Computed values

Crystal	Space group	Case	Method	Remark	Result	observed
2H-silver indium oxide	-	-	vdW-DF3-opt2	-	atomic volume 15 Å³ per atom	AgInO2 (R-3m): volume 14.63 Å³/atom (diffraction)
magnesium hexafluorostannate (MgSnF₆)	P312	-	DD-RSH-CAM	-	computed E_g^dir 12.32 eV	-
Au2AgGa	I4/mmm	-	PBEsol	-	enthalpy of formation -0.1 eV per atom	-
HfTiNbGa	P4mm	-	PBEsol	-	enthalpy of formation -0.3 eV per atom	-
FeBi₂	I4/mcm	-	PBEsol+SOC	-	net magnetization 0.8 μB per atom	-
2H-barium nickelate	-	-	PBEsol	-	atomic volume 13 Å³ per atom	volume 13.20 Å³/atom (diffraction)
Al4NP2As	Cm	on the lattice of Ga4NP2As	TPSSh	-	computed electronic band gap 0.9 eV	-
TaSbV₂O₁₀	Amm2	-	r2SCAN	-	hole effective mass (harmonic mean over directions) 1.778 m₀	-
HfMo2SiC4	P3m1	-	optB86b-vdW	-	enthalpy of formation 0.1 eV per atom	-
In2Al2P3As	P-4m2	-	GLLB-SC	-	computed E_g^dir 2.113 eV	-
Zr3PtSe8	P-3m1	at 6 GPa	rVV10	-	atomic volume 22 Å³ per atom	-
VAu₄	I4/mmm	biaxially strained by +3% in the (001) plane	r2SCAN	-	strain perpendicular to the (001) plane -4.473 %	-
Mg2ZnCo2O5	Imm2	-	r2SCAN	-	atomic volume 12 Å³ per atom	-
ScInAlN₃	P3m1	biaxially strained by -1% in the (0001) plane	GW (G0W0@r²SCAN)	-	computed E_g^dir 3.529 eV	-
In4SbN3	Pm-3m	-	PBEsol	without LO-TO splitting	highest phonon wavenumber at q = 0 (without LO–TO splitting) 311 cm^-1	-
Mn2N	P63/mmc	at 4 GPa	r2SCAN	-	softest optical mode frequency at q = 0 (negative if unstable) 169.5 cm^-1	-
NbVMn₂	Fm-3m	constrained to the NbVMo₂ lattice	r2SCAN	doubtful	net magnetization 0.4 μB per atom	-
ScAlN₂	P-4m2	at p = 2 GPa	r2SCAN	-	volume strain ε_V -1.117 %	-
Hf2SnPtS8	C2/m	-	MACE-MPA-0 (machine-learned potential)	without LO-TO splitting	highest phonon wavenumber at q = 0 (without LO–TO splitting) 323 cm^-1	-
CsRbLiGaH6	P3m1	-	LDA	-	computed electronic band gap 1.0 eV	-
MoWO₅	I4mm	-	r2SCAN	-	enthalpy of formation -2.0 eV per atom	-
Ru₃Si	Fm-3m	-	r2SCAN	-	softest optical mode frequency at q = 0 (negative if unstable) 190.9 cm^-1	-
Ge₅SSe₃Te	R3m	-	HSE06	-	computed electronic band gap 0.5 eV	-
TiIrSi₂	Pmc2₁	-	MS2	-	atomic volume 14 Å³ per atom	-